DFT results

| Crystal | Symmetry | Case | Functional | Remark | Result | lab value |
|---|---|---|---|---|---|---|
| In3AlNAs3 | P3m1 | +2.4% biaxial strain in the (0001) plane | r2SCAN+SOC | - | computed band gap E_g 0.0 eV | - |
| Ti3Nb2Ru3 | Cmmm | +3% shear strain between [010] and [100] | PBEsol | - | density of states within about 0.2 eV of the Fermi energy 0.699 states/eV per atom; strain energy 3.073 meV atom⁻¹; shear stress τ 2.169 GPa | - |
| MnNi4Au | P-1 | - | SevenNet-l3i5 (machine-learned potential) | not the ground state | K_0 171 GPa | - |
| Lu2CCl2 | R-3m | +1% uniaxial strain along [1-100] | HSE06+D3(BJ) | - | computed band gap E_g 1.7 eV | - |
| CaLaPd2As2 | P-3m1 | - | PET-OMat-S (machine-learned potential) | - | cell volume per atom 22 Å³/atom | - |
| InGa6As5Bi2 | Imm2 | - | PET-MAD-S 1.6 (machine-learned potential) | - | cell volume per atom 26 Å³/atom | - |
| La2Cu2AlInGa4 | Pmm2 | - | PBEsol | - | Debye temperature from elastic wave velocities 326.8 K | - |
| ZrPt2 | Immm | - | HSE06 | - | computed band gap E_g 0.0 eV | - |
| LaScO2Se | Cmcm | +3.6% uniaxial strain along [100] | HSE06 | - | lattice parameter a 5.660 Å; unit-cell edge length b 12.16 Å; lattice parameter c 5.334 Å; density 5.332 g cm⁻³; mean nearest-neighbor separation 2.353 Å; minimum distance from La to its nearest neighbors 2.417 Å | - |
| Ti3CoPd2Ge3 | Amm2 | -0.5% biaxial strain in the (001) plane | LDA | - | density of states within about 0.2 eV of the Fermi energy 0.834 states/eV per atom | - |
| delafossite LaCuO2 | R-3m | +1.5% biaxial strain in the (11-20) plane | vdW-DF | - | cell volume per atom 20 Å³/atom | unstrained LaCuO2 (R-3m): volume = 18.10 Å³/atom (diffraction) |
| Y2TiAu6 | P6/mmm | - | PBEsol | - | computed band gap E_g 0.0 eV | - |